At the DFT (PBEsol) level, PbCl2-type ytterbium(II) hydride (+2% uniaxial strain along [100]) (remark: 4f levels left out) shows a calculated band-gap energy of 2.8 eV.
At the PBE+D3(BJ) level, α-gallium sesquioxide shows a calculated band-gap energy of 2.3 eV. As measured, it has a band gap of 5.1 eV (α, corundum).
At the DFT-LDA level, hexagonal CdMgPF (P-6m2, no. 187) shows a calculated band-gap energy of 0.4 eV.
At the HSEsol level, low cristobalite (silicon(IV) oxide) shows a calculated band-gap energy of 7.4 eV. In the lab, SiO2 (phase not stated) shows a band gap of 9.0 eV (indirect).
At the HSE03 level, a 2D sheet of lead monoselenide (PbSe) shows a calculated band-gap energy of 1.5 eV.
At the r2SCAN meta-GGA level, rhombohedral yttrium sesquioxide (Y2O3) (R-3c, no. 167) shows a calculated band-gap energy of 5.1 eV. Measurements on Y2O3 (Ia-3) find a band gap of 5.6 eV (approximate value).
At the HSE06@PBE level, polar orthorhombic zirconium(IV) oxide shows a calculated band-gap energy of 5.9 eV. When ZrO2 (P21/c) is measured, the band gap is 5.5 eV.
According to DFT (PBE), Ta2NbWCo12 (I4/mmm) has a calculated band-gap energy of 0.0 eV.
At the HSE06@PBE level, ZnSn3O4 (P4mm) (at 4.5 GPa) shows a calculated band-gap energy of 0.7 eV.
At the PBE0@PBE level, tetragonal ordered Hf0.5Zr0.5O2 (P-4m2, no. 115) (+1.5% biaxial strain in the (001) plane) shows a calculated band-gap energy of 6.7 eV.
According to revTPSS, TiNbPt4Al2 (P4/mmm) has a calculated band-gap energy of 0.0 eV.
At the HSE06@PBE level, TlGaSeTe (Fmmm) (+1.6% uniaxial strain along [100]) shows a calculated band-gap energy of 0.6 eV.
At the GLLB-SC level, Zn8S2Se3Te3 (Pm) (-3% biaxial strain in the (001) plane) shows a calculated band-gap energy of 0.8 eV.
At the DFT-LDA level, a 2D sheet of ZrSnTe4 (+0.8% uniaxial strain along a shortest lattice vector) shows a calculated band-gap energy of 0.0 eV.
According to HSE06@PBE, trigonal ordered Cd0.5Zn0.5S (P3m1, no. 156) has a calculated band-gap energy of 2.4 eV.
At the rSCAN level, trigonal ordered InSe0.75S0.25 (P3m1, no. 156) shows a calculated band-gap energy of 0.9 eV.